Computed values

At the HSE06 level, BeCd2O3 (Imm2) (on the lattice of BeMg2O3) shows a calculated energy band gap of 2.3 eV.

According to r²SCAN0, the lithium iron zirconium oxide LiFeZr₂O₆ (R3, No. 146) has a calculated energy band gap of 5.2 eV.

At the HSE06 level, lutetium gallium germanide (LuGa$_2$Ge$_2$) (I4/mmm) (lattice parameters set to LaGa$_2$Ge$_2$ values) shows a calculated energy band gap of 0.0 eV.

According to SCAN+rVV10, K$_2$CaCdBi$_2$ intermetallic (P$\bar{4}$m2) (lattice parameters set to K$_2$CaCdSb$_2$ values) has a calculated energy band gap of 0.4 eV.

At the HSE06 level, Mo2Ru (Cmme) (on the lattice of Mo2Ag) shows a calculated energy band gap of 0.0 eV.

At the LDA level, Sb$_2$S$_3$ (P2$_1$/m) shows a calculated energy band gap of 0.3 eV. Experiment gives Sb2S3 (orthorhombic stibnite, Pnma) a band gap of 1.7 eV (single crystal, optical absorption).

At the B3PW91 level, Si2N2O (Cmc21) (-4.5% biaxial strain in the (010) plane) shows a calculated energy band gap of 7.7 eV.

According to HSE06, Hg$_2$GaAl intermetallic (C2/m) (lattice parameters set to Zn$_2$GaAl values) has a calculated energy band gap of 0.0 eV.

According to HSE06, SiGe$_9$ (I$\bar{4}$m2) (-1.6% uniaxial deformation along [110]) has a calculated energy band gap of 0.8 eV.

At the PBEsol+D3 level, cesium rubidium sulfide (CsRbS) (P4$_2$/mmc) shows a calculated energy band gap of 2.0 eV.

At the SCAN0 level, In$_6$P$_3$As$_2$Sb (P3m1) shows a calculated energy band gap of 0.6 eV.

According to PBEsol, magnesium sulfide (MgS) (P4$_2$/mnm) (biaxially strained by -2% in the (110) plane) has a calculated energy band gap of 3.3 eV.

According to HSE06, Cu$_2$MnSiSe$_2$Te$_2$ (Fmm2) has a calculated energy band gap of 1.3 eV.

At the r2SCAN level, LaAu$_4$Sn intermetallic (P6/mmm) shows a calculated energy band gap of 0.0 eV.

At the PBEsol level, tantalum tungsten nitride (Ta$_2$WN$_3$) (Cm) shows a calculated energy band gap of 0.0 eV.

At the M06-SX level, In$_4$N$_3$Sb (Pm) shows a calculated energy band gap of 0.0 eV.

According to DD-r²SCANH, potassium zirconium oxide (KZrO$_3$) (C2/m) has a calculated energy band gap of 6.3 eV.

According to HSE06, Mg$_3$BN$_3$ (P4/mmm) has a calculated energy band gap of 1.3 eV.

According to r²SCAN+SOC, CaZrIr$_2$ intermetallic (P4/mmm) (biaxially strained by -3% in the (001) plane) has a calculated energy band gap of 0.0 eV.

According to HSE06, ruthenium nitride (RuN$_2$) (Pnnm) (P = 6 GPa) has a calculated energy band gap of 0.0 eV.

According to HSE06, CaGaAlSe$_2$S$_2$ (P2$_1$) has a calculated energy band gap of 2.3 eV.

According to PBEsol, barium cadmium tin oxide (BaCdSnO$_4$) (Pmc2$_1$) has a calculated energy band gap of 1.6 eV.

According to r2SCAN, scheelite SrWO$_4$ (I4$_1$/a) (+0.8% uniaxial deformation along [110]) has a calculated energy band gap of 4.9 eV.

According to HSE06, stannite Cu$_2$HgGeS$_4$ (+1.12% [001]/[110] shear strain) has a calculated energy band gap of 1.1 eV. In experiments on unstrained Cu2HgGeS4 (high-temperature orthorhombic, Pmn21), the band gap is 1.6 eV.

At the GW (G0W0 from HSE06) level, strontium aluminum sulfide (SrAl$_2$S$_4$) (I422) (lattice parameters set to BaAl$_2$S$_4$ values) shows a calculated energy band gap of 5.3 eV.

At the PBEsol level, LaBiO2Te (I4mm) shows a calculated energy band gap of 0.8 eV.

According to HSE12, InAl2N3 (P-3m1) (-0.8% uniaxial strain along [11-20]) has a calculated energy band gap of 4.3 eV.

At the sX-LDA level, GeSi$_2$ (I4$_1$/amd) (+1% uniaxial deformation along [100]) shows a calculated energy band gap of 0.6 eV.

At the optB86b-vdW level, lithium lead fluoride (Li$_2$PbF$_6$) (P$\bar{3}$1m) shows a calculated energy band gap of 3.2 eV.

According to HISS, Pd5AgTe (P4/mmm) has a calculated energy band gap of 0.0 eV.

At the CAM-B3LYP+SOC level, Hg2Te2Se3S (Cm) (+1.5% biaxial strain in the (001) plane) shows a calculated energy band gap of 3.4 eV.

At the evGW@r²SCAN level, Cu$_4$SnSiS$_6$ (Cm) shows a calculated energy band gap of 1.2 eV. In experiments on Cu2Sn0.5Si0.5S3 (alloy, Cc), the band gap is 1.4 eV.